Simulation summary

With r2SCAN+rVV10, we obtain for ZrSn₂S₂Se₄ in P3m1 a hole effective mass m_h* harmonically averaged over directions of 0.296 m_e. With PBEsol+D3(BJ), we obtain for Ga4TeSeS2 in Cm a V/N of 23.5 Å³/atom. With optPBE-vdW, we obtain for NbTa₂W₃ in Cmm2 a density of states within about 0.2 eV of the Fermi energy of 0.765 states/eV per atom. Calculations on ScAl₅N₆ in P4̄m2 (under biaxial strain of +1.6% in the (110) plane) with DFT-PBEsol yield a strain energy of 3.808 meV atom⁻¹ and a mean in-plane stress σ_∥ (positive = tensile) of 3.424 GPa. Calculations on La₂GdPb₉ in P3̄m1 with DFT-PBEsol yield a theoretical energy band gap of 0.00 eV. With HISS, we obtain for CuAgB₂S₂Se₂ in C2 ((010) biaxial strain, ε_∥ = +1.6%, ε_⊥ = 0) a theoretical minimum direct band gap of 3.268 eV. Calculations on TiMo₂TaSi₄ in Pmm2 with DFT-PBEsol yield a formation energy from the elements of -0.40 eV/atom. Calculations on Mn₃FeNi₂ in P4/mmm (under biaxial strain of -3% in the (110) plane) with vdW-DF-cx (remark: doubtful: the cells may be in different spin or electronic states, so their differences needn't come from the stated change) yield a density of states within about 0.2 eV of the Fermi energy of 0.927 states/eV per atom, a degree of spin polarisation around E_F of 18.72 % and a largest atomic spin magnetic moment of 3.296 μ_B. With TPSS, we obtain for Ag4SnSb in P4mm a theoretical energy band gap of 0.00 eV. Calculations on antifluorite Mg₂C (under biaxial strain of +2.25% in the (110) plane) with DFT-r2SCAN yield a ρ of 2.437 g/cc, an average nearest-neighbor distance ⟨d_NN⟩ of 2.349 angstrom, a minimum distance from Mg to its nearest neighbors of 2.349 angstrom, a maximum distance from Mg to its first-shell neighbors of 2.404 angstrom and a strain component in the direction normal to (110) of -0.889 %. As measured, unstrained Mg2C (cubic, Fm-3m) has a density of 2.503 g/cm³. With DFT-r2SCAN, we obtain for CsCd₄As₃ in P4/mmm a V/N of 28.1 Å³/atom. When it is measured, the volume is 27.29 Å³/atom (200 K, diffraction). With MACE-MPA-0 (machine-learned potential), we obtain for LaSc3S4 in Pm-3m (+1.5% biaxial strain in the (001) plane) (remark: without LO-TO splitting) a highest-frequency Γ mode without LO–TO splitting of 348 1/cm. With DFT-r2SCAN, we obtain for Ga₃AlSbAs₃ in Amm2 (remark: doubtful: the gap is so narrow that the bands may be inverted) an electron effective mass of 0.04 m_e. Calculations on B₄PAsSb₂ in Pmm2 (pressure: 2 GPa) with DFT-PBEsol yield a V/N of 14.8 Å³/atom. Calculations on BeZn3S4 in R3m (+1.6% uniaxial strain along [1-100]) with DFT-HSE06 yield a theoretical minimum direct band gap of 3.761 eV. Calculations on CaAuF₅ in P1̄ (under biaxial strain of -1% in the (001) plane) with DFT-PBEsol yield a theoretical minimum direct band gap of 2.596 eV. With DFT-r2SCAN, we obtain for CdHg3Te4 in I-42m (+2.25% shear strain between [001] and [110]) (remark: without LO-TO splitting) a highest-frequency Γ mode without LO–TO splitting of 146 1/cm. With PET-OMat-S (machine-learned potential), we obtain for AlSb in P4₂/mnm a frequency of the lowest Γ-point optical mode (negative values denote imaginary frequencies) of 21.39 1/cm. Calculations on Ti2TaAlC2 in P63mc with PET-OMat-S (machine-learned potential) yield a V/N of 13.0 Å³/atom. Calculations on Sn₂TiS₂Se₄ in P3̄m1 (under biaxial strain of -1.5% in the (0001) plane) with r2SCAN+D3(BJ) yield a frequency of the lowest Γ-point optical mode (negative values denote imaginary frequencies) of 17.71 1/cm. With DFT-r2SCAN, we obtain for SrRuPb₂O₆ in R3̄ a V/N of 14.8 Å³/atom. With SevenNet-l3i5 (machine-learned potential), we obtain for Cs₂CuPbF₆ in Fm3̄m an elastic tensor component C11 of 22.65 GPa, an elastic tensor component C12 of 63.25 GPa and an elastic tensor component C44 of 19.25 GPa. Calculations on WNbMo4 in P-3m1 with DFT-HSE06 (remark: doubtful) yield a density of states within about 0.2 eV of the Fermi energy of 0.433 states/eV per atom. Calculations on Cu2InBSe4 in I-4 with SG4 yield a bulk modulus K of 79 GPa.